DFT results

compound, space group, case, method, result, measured
Ca2Si, Fm-3m, compare: structure, RPBE, volume V from the Hammer–Hansen–Nørskov functional (RPBE) 31.72 A^3/atom; energy of formation E_f at the RPBE level -0.434 eV/atom, "Ca2Si (Pnma): formation enthalpy -168 kJ/mol (powder, 298 K, Knudsen effusion mass spectrometry and microbalance)"
Hf3Co4NiB2, P4/mbm, compare: elements, RPBE, volume V from the Hammer–Hansen–Nørskov functional (RPBE) 12.60 A^3/atom; energy of formation E_f at the RPBE level -0.502 eV/atom; maximum local magnetic moment (RPBE) 0.00 μB, -
CuNiO(PO4), C2/m, compare: mixture, RPBE, volume V from the Hammer–Hansen–Nørskov functional (RPBE) 12.17 A^3/atom; energy of formation E_f at the RPBE level -1.157 eV/atom; maximum local magnetic moment (RPBE) 0.86 μB, -
Hf3Ni3Sb4, I-43d, compare: mixture, RPBE, volume V from the Hammer–Hansen–Nørskov functional (RPBE) 19.29 A^3/atom; energy of formation E_f at the RPBE level -0.525 eV/atom, -